Au1 Pd8 Sn2 [No. 12] | r2SCAN meta-GGA | mean atomic volume: 16.1 Å³ per atom
Al5P2As2Sb [R3m] | DFT (PBEsol) | mean atomic volume: 23.0 Å³ per atom
Al2 Mo3 W2 [No. 166] | r2SCAN+D3(BJ) | mean atomic volume: 15.3 Å³ per atom
Al1 Ca6 Ga2 La3 N3 [No. 12] | PET-MAD-S 1.6 (machine-learned potential) | mean atomic volume: 23.9 Å³ per atom
MoFe2Pt3 [P4/mmm] | DFT (PBEsol) | mean atomic volume: 13.9 Å³ per atom
NbPtAg3Pd [Pm] | r2SCAN meta-GGA | mean atomic volume: 16.5 Å³ per atom
Au1 Pt2 Zn1 [No. 15] | HSE12s | mean atomic volume: 15.4 Å³ per atom
ordered SrS0.25Se0.75 [No. 13] | PET-OMat-S (machine-learned potential) | mean atomic volume: 30.4 Å³ per atom
Ba3 O9 Sc1 Ti2 [No. 164] | DFT-LDA (remark: doubtful) | mean atomic volume: 12.8 Å³ per atom
At6 C3 In2 Lu4 [No. 12] | rev-vdW-DF2 | mean atomic volume: 26.5 Å³ per atom
In1 Ni1 Sb1 [No. 216] | r2SCAN meta-GGA | mean atomic volume: 20.0 Å³ per atom
Y3IrNi2Al3 [P-62m] | OFR2 | mean atomic volume: 18.2 Å³ per atom
Fe1 Zr3 [No. 63] | DFT (PBEsol) | mean atomic volume: 19.2 Å³ per atom; vs lab value: volume = 20.09 Å³/atom (diffraction)
Ag8 Pt1 [No. 139] | DFT (PBEsol) | mean atomic volume: 16.4 Å³ per atom
Cd3 Hg2 O6 Zn1 [No. 12] | DFT (PBEsol) | mean atomic volume: 14.2 Å³ per atom
Al6 Co1 Cu2 Ir5 [No. 6] | DFT (PBEsol) | mean atomic volume: 13.7 Å³ per atom